Comparing methods with experiment: volume

Ca2Ir3Al9 (Cmcm): calculated: DFT-r2SCAN 16.85 Å³/atom | measured: 16.87 Å³/atom (293 K, diffraction)
cubic CsCdCl3 (Pm-3m): calculated: DFT-PBE 30.19 Å³/atom; DFT-PBEsol 28.26 Å³/atom; DFT (LDA) 26.64 Å³/atom | measured: 28.12 Å³/atom (diffraction)
C7H13Cl2N (P212121): calculated: r2SCAN+D3(BJ)-ATM 9.303 Å³/atom; HSE06+D3(BJ) 9.302 Å³/atom; PET-OMAD-S+D3(BJ) (machine-learned potential) 8.838 Å³/atom | measured: 9.96 Å³/atom (293 K, diffraction)
C7H7MgNO6 (C2/c): calculated: r2SCAN+rVV10 9.12 Å³/atom | measured: 9.51 Å³/atom (100 K, diffraction)
C4H4N2O10V4Zn (Cmcm): calculated: r2SCAN+rVV10 11.27 Å³/atom | measured: 11.54 Å³/atom (223 K, diffraction)
C6H3N5O6 (Pca21): calculated: r2SCAN+rVV10 10.59 Å³/atom | measured: 10.90 Å³/atom (90 K, diffraction)
K3Ag2Zr4F23 (P21/c): calculated: DFT-r2SCAN 13.91 Å³/atom | measured: 13.86 Å³/atom (diffraction)
CsPbPS4 (Pnma): calculated: DFT-r2SCAN 28.91 Å³/atom; DFT-PBEsol 27.56 Å³/atom; r2SCAN+rVV10 27.58 Å³/atom | measured: 28.09 Å³/atom (293 K, diffraction)